First-principles data

Q: What does r2SCAN meta-GGA give for Y3AsN4 (I-43m)?
A: The cell volume per atom is 14.4 Å^3/atom.

Q: What does r²SCAN+rVV10 give for Bi2GeTe4 (R-3m)?
A: The rigidity modulus is 22 GPa and the Young's modulus is 54 GPa.

Task: estimate the r2SCAN meta-GGA result for HfTiNi2Ge2 (P-4m2).
Answer: calculated band-gap energy 0.73 eV

Task: estimate the HSE06, on the structure from r²SCAN+U, of the electrons alone, at long wavelengths result for Ca4CrV3O12 (P-1).
Answer: index of refraction 2.453 and Δn 0.052

Task: estimate the r²SCAN+rVV10 result for GaGeTe (R-3m).
Answer: net spin moment 0.00 μB/atom

Q: What does DFT (PBEsol) give for the (010) surface plane of Zn2HfTiN4 (Pc)?
A: The ionization potential is 4.86 eV.

Task: estimate the r²SCAN+U result for CuTiO3 (Imm2).
Answer: cell volume per atom 10.1 Å^3/atom

Task: estimate the HSE06 hybrid DFT result for CdMn5Al4As4Se6 (R3m).
Answer: calculated band-gap energy 0.73 eV

Q: What does r2SCAN meta-GGA give for the (10-17) surface plane of Zr2BS (R-3m)?
A: The vacuum work function is 3.86 eV.

Q: What does Boltzmann equation in r²SCAN give for NaAlTe2 (P-1) (temperature: 300)?
A: The mode-averaged phonon linewidth normalized by frequency at 300 K with the r2SCAN meta-GGA is 11.4 %.

Task: estimate the r²SCAN+DMFT at 600 K with a fixed double counting, paramagnetic, with an assumed rate for phonons result for Ti6MnFe14Si7 (R-3) (double counting: fixed, bands: r2scan, kelvin: 600) (remark: sensitive to the assumed scattering).
Answer: DMFT thermopower in the paramagnetic state at 600 K -99 μV K⁻¹

Task: estimate the r²SCAN+D4 result for GeO(SeO3) (Pnma).
Answer: net spin moment 0.00 μB/atom

Q: What does r2SCAN meta-GGA give for the (013) surface plane of HoScHg (Pnma)?
A: The E_surf is 1.34 J/m².

Q: What does DD-r²SCANH with spin-orbit coupling give for HfSnO4 (P2/c)?
A: The calculated band-gap energy is 6.28 eV.

Q: What does HSE06 hybrid DFT give for CsW2(NO2)F14 (P-1)?
A: The calculated direct gap Eg^dir is 5.74 eV.

Task: estimate the r²SCAN+rVV10 result for AgSbTe2 (R3m).
Answer: K0 48 GPa
Measurements on AgSbTe2 (rocksalt (B1), disordered Ag/Sb, Fm-3m) find a bulk modulus of 45 GPa (powder, 300 K, high-pressure X-ray diffraction).